We ran r2SCAN on Li2Pd3H3 (I4/mmm) and found that its formation energy from the elements is -0.34 eV atom⁻¹.
We ran r2SCAN on MgP (Fm-3m) and found that its formation energy from the elements is -0.29 eV atom⁻¹.
When YbRhH₃ (Pm3̄m) is calculated with r2SCAN, the formation energy from the elements is -0.66 eV atom⁻¹.
When YRuGa (Pnma) is calculated with r2SCAN, the formation energy from the elements is -0.61 eV atom⁻¹.
When VOBrCl (C2) is calculated with r2SCAN+rVV10, the formation energy from the elements is -1.82 eV atom⁻¹.
When Cs₂Na₂ZrTe₄ (C222) is calculated with r2SCAN+rVV10, the formation energy from the elements is -1.18 eV atom⁻¹.
When TiCrH₃ (P4/nmm) is calculated with r2SCAN, the formation energy from the elements is -0.29 eV atom⁻¹.
When B-Nb2O5 (C2/c) is calculated with HSE06, the formation energy from the elements is -2.73 eV atom⁻¹. Measurements on Nb2O5 (phase not stated) find a formation enthalpy of -1901.6 kJ/mol (298 K).
When K₃AgTi₂O₆ (Amm2) is calculated with r2SCAN, the formation energy from the elements is -2.32 eV atom⁻¹.
When Ba3Pt3Si (P-62m) is calculated with r2SCAN, the formation energy from the elements is -0.74 eV atom⁻¹.
We ran r2SCAN on L12 PdAu₃ (Pm3̄m) and found that its formation energy from the elements is -0.09 eV atom⁻¹. Experiment gives PdAu3 (alloy, Fm-3m) a formation enthalpy of -32 kJ/mol (298 K, direct reaction calorimetry).
We ran r2SCAN+rVV10 on ZrCl3 (P63/mcm) and found that its formation energy from the elements is -2.11 eV atom⁻¹. In the lab, ZrCl3 (phase not stated) shows a formation enthalpy of -179 kcal/mol (single crystal, 298.15 K).
When α-lithium magnesium nitride (F4̄3m) is calculated with r2SCAN, the formation energy from the elements is -0.78 eV atom⁻¹.
When LaRhGe (Pnma) is calculated with LDA, the formation energy from the elements is -0.93 eV atom⁻¹.
We ran PBEsol on CoAlSb (F-43m) and found that its formation energy from the elements is -0.32 eV atom⁻¹.
When Cu2CrSnS4 (I-42m) is calculated with r2SCAN+rVV10, the formation energy from the elements is -0.48 eV atom⁻¹.
We ran r2SCAN+rVV10 on FrH (Pm-3m) and found that its formation energy from the elements is -0.22 eV atom⁻¹.
When PdF4 (Fdd2) is calculated with r2SCAN, the formation energy from the elements is -1.36 eV atom⁻¹.
We ran r2SCAN+rVV10 on Ca2H3 (P-3m1) and found that its formation energy from the elements is -0.56 eV atom⁻¹.
We ran r2SCAN+rVV10 on Li₃AlCl₆ (R3) and found that its formation energy from the elements is -1.98 eV atom⁻¹.
When YSeCl (Pmmn) is calculated with r2SCAN+rVV10, the formation energy from the elements is -2.41 eV atom⁻¹.
When RbNaPdP2 (Cmcm) is calculated with r2SCAN, the formation energy from the elements is -0.62 eV atom⁻¹.
We ran r2SCAN on Ta₆NbAl (I2₁2₁2₁) and found that its formation energy from the elements is -0.13 eV atom⁻¹.
We ran HSE06 on Mg₂SnAs₂ (P3̄m1) and found that its formation energy from the elements is -0.42 eV atom⁻¹.